DFT results

We ran PET-OMat-S (machine-learned potential) on zinc-blende boron phosphide and found that its mean lattice thermal conductivity at 300 K is 407.0 W/(m K) and its mean lattice thermal conductivity at 300 K with a single isotope of each element is 454.4 W/(m K). In the lab, it shows a thermal conductivity of 350 W/(m K) (300 K).
We ran DFT-PBE on LiPN₂ (I4̄2d, No. 122) (uniaxial strain ∥ [100]: +2%) (remark: doubtful) and found that its hole mass (harmonic mean over directions) is 1.185 m_e.